Simulation summary

We ran r2SCAN meta-GGA on 3C-SiC (F-43m, No. 216) (remark: doubtful: it includes the strain energy of another functional's geometry) and found that its ΔHf is -0.35 eV per atom. Measurements on it find a formation enthalpy of -65.3 kJ/mol (cubic, beta, 298.15 K).
When Bi2O2Se (I4/mmm, No. 139) is calculated with AM05, the ΔHf is -0.97 eV per atom. In experiments on it, the formation enthalpy is -438 kJ/mol (give or take 0.035, at 298 K, from decomposition pressures).
We ran r2SCAN+D4 on Rb4Br3Cl (Im-3m) and found that its ΔHf is -2.13 eV per atom.
When ScB4N5 (R3m, No. 160) is calculated with SevenNet-0 (machine-learned potential), the ΔHf is -0.95 eV per atom.
We ran DFT (PBEsol) on NiFeAsBr (P3m1, No. 156) and found that its ΔHf is -0.02 eV per atom.
We ran MACE-MPA-0 (machine-learned potential) on MnFeCo3Ni3 (P4mm) and found that its ΔHf is -0.05 eV per atom.
When RuNbSr2O6 (P4/mcc, No. 124) is calculated with SevenNet-0 (machine-learned potential), the ΔHf is -2.38 eV per atom.
We ran PET-OMat-S (machine-learned potential) on InLiCs2Cl4 (P4mm, No. 99) and found that its ΔHf is -1.78 eV per atom.
When Co5Pd3 (Pm) is calculated with r2SCAN meta-GGA (remark: doubtful: it includes the strain energy of another functional's geometry), the ΔHf is 0.05 eV per atom.
We ran PW91 on CdMg3N2I2 (Cmm2, No. 35) (remark: doubtful: it includes the strain energy of another functional's geometry) and found that its ΔHf is -0.55 eV per atom.
When HfZnNa2O4 (C2/m, No. 12) is calculated with DFT (PBE), the ΔHf is -2.35 eV per atom.
When ordered ZrSi0.875Ge0.125 (C2/m, No. 12) is calculated with r2SCAN meta-GGA (remark: doubtful: it includes the strain energy of another functional's geometry), the ΔHf is -0.57 eV per atom.
We ran DFT (PBE) on shandite-type Sn2Co3S2 (spins ferromagnetic) (remark: doubtful: it includes the strain energy of another functional's geometry) and found that its ΔHf is -0.25 eV per atom.
When Pt6CoHf (P4/mmm, No. 123) is calculated with DFT (PBEsol), the ΔHf is -0.55 eV per atom.
We ran DFT-LDA on P2O3 (Fd-3m, No. 227) (remark: doubtful: it includes the strain energy of another functional's geometry) and found that its ΔHf is -1.73 eV per atom. In experiments on P4O6 (P21/m), the formation enthalpy is -1640 kJ/mol (298 K, relative to white phosphorus).
We ran MACE-MPA-0 (machine-learned potential) on Hf2GeTiO8 (P-42m) and found that its ΔHf is -3.08 eV per atom.
We ran DFT (PBEsol) on LuVHg (I4mm) (remark: not the ground state) and found that its ΔHf is 0.10 eV per atom.
We ran vdW-DF2 on Li2TlAl (Fm-3m) and found that its ΔHf is -0.12 eV per atom.
We ran optB88-vdW on Al5N3As2 (I-4m2) (remark: doubtful: it includes the strain energy of another functional's geometry) and found that its ΔHf is -0.92 eV per atom.
When ZnSiPBi (R3m) is calculated with PBEsol+D3(BJ) (remark: doubtful: it includes the strain energy of another functional's geometry), the ΔHf is 0.32 eV per atom.
We ran PET-OMat-S (machine-learned potential) on cubic PtK2Br6 and found that its ΔHf is -1.14 eV per atom. As measured, it has a formation enthalpy of -1040 kJ/mol (single crystal, 298 K).
When Al3As2P (P3m1, No. 156) is calculated with PET-MAD-S 1.6+D3(BJ) (machine-learned potential), the ΔHf is -0.63 eV per atom.
We ran SCAN on MoSnSe4 (P2/m, No. 10) (remark: doubtful: it includes the strain energy of another functional's geometry) and found that its ΔHf is -0.30 eV per atom.
We ran DFT-LDA on Sn2PbSi5 (P-42m) (remark: doubtful: it includes the strain energy of another functional's geometry) and found that its ΔHf is 0.21 eV per atom.
We ran optB88-vdW on Ga5BN4As2 (P3m1) and found that its ΔHf is -0.28 eV per atom.
When Mg2La (P63/mmc) is calculated with TPSS (remark: doubtful: it includes the strain energy of another functional's geometry), the ΔHf is 0.03 eV per atom.
We ran MACE-MPA-0 (machine-learned potential) on LuYLa2O6 (P21/c, No. 14) and found that its ΔHf is -3.68 eV per atom.
When orthorhombic perovskite MnCaO3 (spins ferromagnetic) is calculated with DFT (PBE), the ΔHf is -2.31 eV per atom. Experimentally, MnCaO3 (Pnma) has a formation enthalpy of -1238 kJ/mol (powder).
We ran DFT (PBEsol) on ordered Ge0.5Si0.5N (P-6m2, No. 187) (remark: doubtful: it includes the strain energy of another functional's geometry) and found that its ΔHf is 0.20 eV per atom.
When HgZnCd3SeTe4 (C222, No. 21) is calculated with rSCAN (remark: doubtful: it includes the strain energy of another functional's geometry), the ΔHf is -0.51 eV per atom.
When GaInSc2O6 (Cm, No. 8) is calculated with SevenNet-l3i5 (machine-learned potential), the ΔHf is -2.52 eV per atom.
When Ti2Si (Fd-3m) is calculated with PET-OMAD-S (machine-learned potential), the ΔHf is -0.10 eV per atom.